Simulation summary

hafnium ditelluride (P-3m1, #164), at the lattice parameters of PdTe2 by optB88-vdW -> calculated E_gap 0.00 eV
ordered AlSe0.5S0.5 (P3m1, #156), under biaxial strain of +0.8% in the (0001) plane by GLLB-SC -> calculated E_gap 2.36 eV
aluminum sulfide (P61, #169), pressurized to 2 GPa by LDA -> calculated E_gap 2.82 eV [experiment: Al2S3 (α, P61) at ambient pressure: band gap 4.1 eV (300 K)]
CuTaS3 (Pnma, #62), under biaxial strain of -1.2% in the (001) plane by PBE0 (remark: doubtful: the step to a band edge, which was taken from another method's bands, may not hold here) -> calculated E_gap 1.76 eV [experiment: unstrained CuTaS3 (Pnma): band gap 1.24 eV (photoluminescence)]
GaS, sheet, on the lattice of GaSe by PBEsol -> calculated E_gap 1.53 eV
Pd2Ni2GeSi3 (Pm, #6) by rSCAN -> calculated E_gap 0.00 eV
YInN2 (P21/m, #11), under biaxial strain of -1.5% in the (010) plane by PBEsol -> calculated E_gap 0.85 eV
sulfur (R-3m, #166) by PBE+D3(BJ) -> calculated E_gap 0.00 eV [experiment: S (Fddd): band gap 2.6 eV (300 K)]